formula & symmetry & system & method & remark & result & experiment \\
\hline
iron cobalt silicide Fe3Co4Si & I4/mmm & - & PBEsol & - & lattice parameter along the a axis 3.897 Å; unit cell dimension c 11.37 Å; D_calc 8.301 g/cm3; ⟨dNN⟩ 2.398 Å & - \\
TlPVO4 & C2/c & - & PBE+U & - & lattice parameter along the a axis 6.421 Å; lattice parameter b 7.794 Å; unit cell dimension c 18.05 Å; interaxial angle β in the conventional cell 93.60 deg & - \\
MgAs2O6 & P-31m & - & HSE06 & - & lattice parameter along the a axis 4.765 Å; unit cell dimension c 4.551 Å; D_calc 5.014 g/cm3; ⟨dNN⟩ 1.860 Å & - \\
intermetallic MoCo5 & Cmmm & -3% (100) biaxial strain & r2SCAN & - & lattice parameter along the a axis 3.649 Å; lattice parameter b 10.61 Å; unit cell dimension c 3.427 Å; D_calc 9.780 g/cm3; ⟨dNN⟩ 2.420 Å; distance from molybdenum to the closest atom in its first coordination shell 2.503 Å & - \\
In4SeS & R-3m & 2 GPa & r2SCAN & - & lattice parameter along the a axis 3.934 Å; unit cell dimension c 67.48 Å; D_calc 6.282 g/cm3; ⟨dNN⟩ 2.835 Å; distance from indium to the closest atom in its first coordination shell 2.743 Å; maximum first-shell In–neighbour separation r_max 3.180 Å & - \\
C4Cl4S3 & P-1 & 1 GPa & HSE06+D3 & - & lattice parameter along the a axis 7.522 Å; lattice parameter b 7.810 Å; unit cell dimension c 8.574 Å; D_calc 2.127 g/cm3; ⟨dNN⟩ 1.643 Å; distance from chlorine to the closest atom in its first coordination shell 1.679 Å & - \\
Ruddlesden-Popper Ba2SnO4 & I4/mmm & at 3 GPa & HSE06 & - & lattice parameter along the a axis 4.117 Å; unit cell dimension c 13.16 Å; D_calc 6.808 g/cm3; ⟨dNN⟩ 2.211 Å; mean distance between the Ba site and its first-shell neighbors 2.595 Å & Ba2SnO4 (I4/mmm): density = 6.4 g/cm³ (nanostructure, experimental, nanocrystalline powder, hydrostatic in toluene); Ba2SnO4 (K2MgF4 type, I4/mmm) at ambient pressure: a = 4.14, c = 13.295 Å \\
Sn3ZrS7Te & P3m1 & [1-100] axis strained uniaxially by +1.6% & r²SCAN+rVV10 & - & lattice parameter along the a axis 3.752 Å; unit cell dimension c 24.23 Å; D_calc 4.540 g/cm3; ⟨dNN⟩ 2.607 Å; distance from tin to the closest atom in its first coordination shell 2.580 Å; maximum first-shell Sn–neighbour separation r_max 2.619 Å & - \\
chalcopyrite MgSiN2 & - & +1.2% (001) biaxial strain & PBEsol & - & lattice parameter along the a axis 4.664 Å; unit cell dimension c 7.837 Å; D_calc 3.133 g/cm3; ⟨dNN⟩ 1.844 Å; distance from silicon to the closest atom in its first coordination shell 1.756 Å; maximum first-shell Si–neighbour separation r_max 1.756 Å & unstrained MgSiN2 (Pna21): density = 3.12 g/cm³ (X-ray density, X-ray powder diffraction) \\
intermetallic La5Ag4Sn & P4/mmm & - & r2SCAN & - & lattice parameter along the a axis 3.833 Å; unit cell dimension c 19.31 Å; D_calc 7.286 g/cm3; ⟨dNN⟩ 3.310 Å; distance from tin to the closest atom in its first coordination shell 3.388 Å; maximum first-shell Sn–neighbour separation r_max 4.041 Å & - \\
Ga8TeSe4S3 & P3m1 & -1.6% (0001) biaxial strain & HSE06+D3 & - & lattice parameter along the a axis 3.672 Å; unit cell dimension c 32.79 Å; D_calc 4.759 g/cm3; ⟨dNN⟩ 2.412 Å; distance from tellurium to the closest atom in its first coordination shell 2.564 Å; maximum first-shell Te–neighbour separation r_max 2.564 Å & - \\
Ge3SeTe2 & Pmmn & [100] axis strained uniaxially by +1.2% & r2SCAN & - & lattice parameter along the a axis 4.206 Å; lattice parameter b 12.38 Å; unit cell dimension c 6.000 Å; D_calc 5.869 g/cm3; ⟨dNN⟩ 2.752 Å; distance from tellurium to the closest atom in its first coordination shell 2.866 Å & - \\
Ca2MgNi4Al3 & P-4m2 & +1.6% uniaxial strain along [001] & r2SCAN & - & lattice parameter along the a axis 4.200 Å; unit cell dimension c 9.790 Å; D_calc 4.040 g/cm3; ⟨dNN⟩ 2.559 Å; distance from nickel to the closest atom in its first coordination shell 2.375 Å; maximum first-shell Ni–neighbour separation r_max 2.511 Å & - \\
Mo2W2S5Te3 & P3m1 & [11-20] axis strained uniaxially by -1.6% & r²SCAN+D3(BJ) & - & lattice parameter along the a axis 3.291 Å; unit cell dimension c 26.03 Å; D_calc 7.574 g/cm3; ⟨dNN⟩ 2.482 Å; distance from tungsten to the closest atom in its first coordination shell 2.408 Å; maximum first-shell W–neighbour separation r_max 2.710 Å & - \\
Mo4S3SeTe4 & P3m1 & +3% (0001) biaxial strain & rev-vdW-DF2 & - & lattice parameter along the a axis 3.459 Å; unit cell dimension c 26.15 Å; D_calc 6.552 g/cm3; ⟨dNN⟩ 2.609 Å; distance from molybdenum to the closest atom in its first coordination shell 2.475 Å; maximum first-shell Mo–neighbour separation r_max 2.719 Å & - \\
intermetallic Pd5AuBi4 & Immm & 8 GPa & r2SCAN & - & lattice parameter along the a axis 3.784 Å; lattice parameter b 8.680 Å; unit cell dimension c 12.15 Å; D_calc 13.02 g/cm3; ⟨dNN⟩ 2.763 Å; distance from palladium to the closest atom in its first coordination shell 2.705 Å & - \\
BiSr2SbO4BrCl & Pm & - & HSE06 & - & lattice parameter along the a axis 7.016 Å; lattice parameter b 4.212 Å; unit cell dimension c 7.814 Å; D_calc 5.083 g/cm3; ⟨dNN⟩ 2.326 Å; interaxial angle β in the conventional cell 104.1 deg & - \\
C12H24N2S2 & P-1 & 3 GPa & r²SCAN+D3(BJ) & - & lattice parameter along the a axis 4.235 Å; lattice parameter b 5.788 Å; unit cell dimension c 13.38 Å; D_calc 1.444 g/cm3; ⟨dNN⟩ 1.123 Å; distance from sulfur to the closest atom in its first coordination shell 1.665 Å & - \\
GaB4As3PSb & P1 & -1% (100) biaxial strain & r2SCAN & - & lattice parameter along the a axis 5.031 Å; lattice parameter b 6.043 Å; unit cell dimension c 6.056 Å; D_calc 5.291 g/cm3; ⟨dNN⟩ 2.076 Å; distance from antimony to the closest atom in its first coordination shell 2.259 Å & - \\
intermetallic La4Rh4InGa & C2/m & - & r2SCAN & - & lattice parameter along the a axis 9.763 Å; lattice parameter b 6.022 Å; unit cell dimension c 7.735 Å; D_calc 8.412 g/cm3; ⟨dNN⟩ 2.740 Å; interaxial angle β in the conventional cell 90.26 deg & - \\
titanium tantalum aluminum nitride Ti3TaAl2N2 & P-3m1 & [11-20] axis strained uniaxially by -1.5% & r2SCAN & - & lattice parameter along the a axis 2.967 Å; unit cell dimension c 27.82 Å; D_calc 6.423 g/cm3; ⟨dNN⟩ 2.279 Å; distance from aluminum to the closest atom in its first coordination shell 2.813 Å; maximum first-shell Al–neighbour separation r_max 2.967 Å & - \\
AlGaIn2Sb2As2 & Cm & [001] axis strained uniaxially by -0.8% & r2SCAN & - & lattice parameter along the a axis 14.39 Å; lattice parameter b 4.340 Å; unit cell dimension c 7.432 Å; D_calc 5.232 g/cm3; ⟨dNN⟩ 2.560 Å; distance from aluminum to the closest atom in its first coordination shell 2.453 Å & - \\
ZrCaSeO6 & P312 & +0.8% (11-20) biaxial strain & HSE06 & - & lattice parameter along the a axis 5.224 Å; unit cell dimension c 4.999 Å; D_calc 4.336 g/cm3; ⟨dNN⟩ 1.899 Å; distance from oxygen to the closest atom in its first coordination shell 1.793 Å; maximum first-shell O–neighbour separation r_max 1.799 Å & - \\
yttrium hafnium zirconium oxide Y4Hf3Zr3O18 & Cm & 2.5 GPa & r2SCAN & - & lattice parameter along the a axis 16.68 Å; lattice parameter b 5.819 Å; unit cell dimension c 9.917 Å; D_calc 6.215 g/cm3; ⟨dNN⟩ 2.081 Å; distance from oxygen to the closest atom in its first coordination shell 1.988 Å & - \\
Hf3Zr3PdSb2 & P-62m & +4.5% biaxial strain in the (0001) plane & r2SCAN & - & lattice parameter along the a axis 8.136 Å; unit cell dimension c 3.552 Å; D_calc 9.452 g/cm3; ⟨dNN⟩ 2.893 Å; distance from zirconium to the closest atom in its first coordination shell 3.045 Å; maximum first-shell Zr–neighbour separation r_max 3.552 Å & - \\
intermetallic Au3Ni4In2 & C2/m & - & r2SCAN & - & lattice parameter along the a axis 8.026 Å; lattice parameter b 4.103 Å; unit cell dimension c 8.194 Å; D_calc 13.14 g/cm3; ⟨dNN⟩ 2.640 Å; interaxial angle β in the conventional cell 98.75 deg & - \\
Sc4RhPd2Ga & R-3m & - & r2SCAN & - & lattice parameter along the a axis 4.656 Å; unit cell dimension c 22.87 Å; D_calc 6.558 g/cm3; ⟨dNN⟩ 2.808 Å & - \\
TaGeW2Si2 & Amm2 & 5 GPa & r2SCAN & - & lattice parameter along the a axis 3.330 Å; lattice parameter b 4.258 Å; unit cell dimension c 12.42 Å; D_calc 12.78 g/cm3; ⟨dNN⟩ 2.560 Å; distance from germanium to the closest atom in its first coordination shell 2.623 Å & - \\
ZnCu2GeSe4 & Fmm2 & - & r2SCAN & - & lattice parameter along the a axis 7.890 Å; lattice parameter b 7.894 Å; unit cell dimension c 11.19 Å; D_calc 5.536 g/cm3; ⟨dNN⟩ 2.406 Å & ZnCu2GeSe4 (tetragonal): density = 5.52 g/cm³ (calculated from X-ray cell) \\
intermetallic MgLaPtIn3 & Pmma & -3% (001) biaxial strain & r2SCAN & - & lattice parameter along the a axis 8.111 Å; lattice parameter b 4.268 Å; unit cell dimension c 7.753 Å; D_calc 8.697 g/cm3; ⟨dNN⟩ 2.789 Å; distance from magnesium to the closest atom in its first coordination shell 2.580 Å & - \\
intermetallic MnNi2 & C2/m & [010] axis strained uniaxially by +0.75% & r2SCAN & - & lattice parameter along the a axis 4.303 Å; lattice parameter b 7.729 Å; unit cell dimension c 2.548 Å; D_calc 8.341 g/cm3; ⟨dNN⟩ 2.494 Å; distance from manganese to the closest atom in its first coordination shell 2.522 Å & - \\
intermetallic UAu2 & P6/mmm & - & PBEsol & not the ground state & lattice parameter along the a axis 4.791 Å; unit cell dimension c 2.931 Å; D_calc 18.01 g/cm3; ⟨dNN⟩ 2.821 Å & a = 4.756, c = 3.11 Å (diffraction) \\